HfSSe [P3m1] by MACE-MPA-0+D3(BJ) (machine-learned potential) => formation energy -1.5 eV per atom
HfZr4O10 [I4/mmm] by SevenNet-l3i5+D3(BJ) (machine-learned potential) => bulk modulus 240 GPa
CaYGaO4 [I4mm] by MACE-MPA-0+D3(BJ) (machine-learned potential) => formation energy -3.0 eV per atom
Sn [Fm-3m] by AM05 => volume 26 Å³ per atom; vs experiment: Sn (I41/amd): volume 27.06 Å³/atom (298 K, diffraction)
ordered Sn0.5Ge2.5N4 [F-43m], -1.6% [001] uniaxial strain by PBE => density 6.536 g/cm³, mean distance to the nearest neighbour 1.976 Å, shortest distance from Sn to its first shell of neighbours 2.034 Å, longest distance from Sn to its first shell of neighbours 2.034 Å, mean transverse strain 0.542 %
Sn2GeSi3N8 [Pm], +1.5% biaxial strain parallel to (001) by revPBE+D3(BJ) => electron effective mass 0.33 electron masses
diamond-cubic Ge by PBE => Vickers hardness (empirical estimate) 6.646 GPa, longitudinal speed of sound in a polycrystal 4.849 km/s, transverse speed of sound in a polycrystal 2.964 km/s, elastic Debye temperature 337.4 K; vs experiment: Vickers hardness 7.5 GPa (single crystal, 300 K), longitudinal speed of sound 5.41 km/s, transverse speed of sound 3.26 km/s, Debye temperature 370 K (diamond, 0 K)
4H-ZnS, initial structure: P63mc, variant 2 by PBE0@PBE => theoretical band gap 4.2 eV; vs experiment: band gap 3.85 eV (4H)
LaAlO3 [I4/mcm], +2% biaxial strain parallel to (001) by PBE (remark: without LO-TO splitting) => highest zone-center phonon 715 cm⁻¹
Ba2TiSnO6 [P4/mmm], +2% biaxial strain parallel to (110) by r2SCAN => volume 14 Å³ per atom
AuNi3 [R-3m] by PET-OMat-S (machine-learned potential) => shear modulus (Hill average) 59.07 GPa, Young's modulus (Hill average) 159.7 GPa, elastic constant C11 278.7 GPa, elastic constant C12 157.9 GPa, elastic constant C13 116.4 GPa, elastic constant C33 276.3 GPa
hcp Ru [P6_3/mmc], +1.5% biaxial strain parallel to (0001) by r2SCAN => strain normal to the (0001) plane -0.853 %
CaMnF4 [I4/mcm] by PBE+U => lattice constant a 5.425 Å, lattice constant c 10.80 Å
ordered W0.5Mo0.5N [P-3m1] by PET-OMat-S (machine-learned potential) => shear modulus (Hill average) 221.9 GPa, Young's modulus (Hill average) 549.9 GPa, elastic constant C11 567.3 GPa, elastic constant C12 224.0 GPa, elastic constant C13 216.1 GPa, elastic constant C33 733.4 GPa
ordered GaP0.5As0.5 [Cm] by PET-OMAD-S (machine-learned potential) => volume 21 Å³ per atom
wurtzite GaP [P6_3mc], -1% [11-20] uniaxial strain by GFN1-xTB (tight binding) => energy relative to the unstrained cell 0.748 meV/atom, uniaxial stress, positive in tension -1.078 GPa
SbF3 [Fm-3m] by mBJ => hole mass (harmonic mean over directions) 1.022 m_e
ScInN2 [C2] by r2SCANh => theoretical smallest direct gap 2.874 eV
tetragonal ZrO2, +1% [001] uniaxial strain by rigid-ion Morse (force field) (remark: doubtful) => volume 11 Å³ per atom; vs experiment: unstrained ZrO2 (P42/nmc): volume 11.13 Å³/atom (diffraction)
GaTa [Cmmm] by LDA => theoretical band gap 0.0 eV
ScSbSe2Te, atomically thin sheet by HSE06 => theoretical smallest direct gap 1.817 eV
Pb2SnTiO6 [P4/mmm] by PBE => lowest optical phonon at the zone centre (negative if imaginary) -241.3 cm⁻¹
CuPt-ordered In2AsSb [R3m] by PBE => formation energy -0.2 eV per atom
KBTe2 [Cm], at 5 gigapascals by PBEsol => lattice constant a 11.49 Å, lattice constant b 3.453 Å, lattice constant c 6.002 Å, density 5.042 g/cm³, mean distance to the nearest neighbour 2.354 Å, mean distance from the Te site to its first shell of neighbours 2.144 Å
TaVSe5 [I4mm] by PBE => magnetic moment 0.1 μB per atom
Co2P [Fm-3m] by PBEsol => bulk modulus 251 GPa
TaNb2TiN4 [R3m] by PET-MAD-S 1.6 (machine-learned potential) => bulk modulus 247 GPa
Cd3ZnS3Se [Ima2] by PET-OMat-S (machine-learned potential) => volume 25 Å³ per atom
cubic perovskite KSnI3 [Pm-3m] by SevenNet-0 (machine-learned potential) => volume 48 Å³ per atom
Cs2AgGaF6 [Fm-3m] by mBJ => theoretical band gap 4.8 eV
HfNbN2 [P-6m2], (0001) biaxial strain, ε_∥ = +1.5%, ε_⊥ = 0 by TPSS => theoretical band gap 0.0 eV
Ba2PbSnO6 [Fm-3m] by SevenNet-l3i5+D3(BJ) (machine-learned potential) => bulk modulus 131 GPa